Computed values

## Al2Ga2S5Se in C2, +1.5% biaxial strain parallel to (001)
DFT-r2SCAN results
theoretical smallest direct gap: 1.738 eV

## β-Be3N2, +1.5% biaxial strain parallel to (0001)
DFT-r2SCAN results
hole mass (harmonic mean over directions): 0.770 m_e
energy relative to the unstrained cell: 5.216 meV/atom
mean in-plane stress, positive in tension: 8.266 GPa

## MgSc2ZrO in P4/mmm
DFT (LDA) results
density of states within about 0.2 eV of the Fermi level: 0.617 states/eV per atom

## Ba2NiF6 in I4/mmm
DFT-HSE06 results
net magnetic moment: 0.22 μB per atom

## CoNi4Ru2Al4 in P3m1, +1.5% shear strain between [11-20] and [1-100]
DFT-HSE06 results
net magnetic moment: 0.44 μB per atom

## BaPbSeTe in R3m
DFT-r2SCAN results
theoretical smallest direct gap: 2.004 eV

## ZnSnSb2 in I-42d, -1.5% uniaxial strain along [100]
DFT-r2SCAN results
volume: 31.4 Å³ per atom

## Cs2RbFeF6 in I4/m, spins ferromagnetic
MGGAC results
theoretical band gap: 3.08 eV

## brookite TiO2 in Pbca, +1.5% biaxial strain parallel to (001)
DFT-r2SCAN results
volume: 10.9 Å³ per atom
measured: unstrained TiO2 (Pbca): volume 10.72 Å³/atom (diffraction)

## NaIF in I4/mmm
r2SCAN-L results
mean electron effective mass: 0.62 electron masses

## Hf3ZrFe4 in P4/mmm, +2.25% shear strain between [110] and [001]
MS-PBEl results
density of states within about 0.2 eV of the Fermi level: 0.181 states/eV per atom

## Pd3Cu3Sn2 in Pmmm, on the lattice of Ni3Cu3Sn2
TM results
density of states within about 0.2 eV of the Fermi level: 0.363 states/eV per atom

## TaCr2C2 in R-3m
PBEsol+DMFT results
theoretical band gap: 0.00 eV

## CuAuAl2Se4 in I-4, under an applied pressure of 2 GPa
DFT-r2SCAN results
volume: 22.2 Å³ per atom

## PbZn2O3 in Immm, under an applied pressure of 5 GPa
DFT-PBEsol results
mean electron effective mass: 0.93 electron masses

## BaSrSbCl in R3m
r2SCAN+rVV10+SOC results
hole mass (harmonic mean over directions): 0.561 m_e